First-principles data

| Crystal | Space group | experimental value | Theory | Remark | Highest-frequency Γ mode without LO–TO splitting [cm-1] |
|---|---|---|---|---|---|
| Bi₂Se₃ | P2₁/m | Bi2Se3 (R-3m): highest zone-centre phonon 172.5 cm⁻¹ (Raman) | WC | without LO-TO splitting | 176 |